Calculated properties

According to HSE, NbPtGe in P2_1/m, #11 has a theoretical band-gap energy of 0.00 eV. In the lab, NbPtGe (Pnma) shows a band gap of 0 eV (metallic, no gap). At the HSE level, the (101) surface plane of La5Ag4Cu in P4/mmm, #123 (7.2 Å film) shows a theoretical band-gap energy of 0.00 eV. According to HSE, LaAs2 in P21/c has a theoretical band-gap energy of 0.44 eV. At the HSE level, the (110) surface plane of full-Heusler Sr2AuBi (8.3 Å film) (remark: doubtful: the gap is so narrow that the bands may be crossed or inverted) shows a theoretical band-gap energy of 0.11 eV.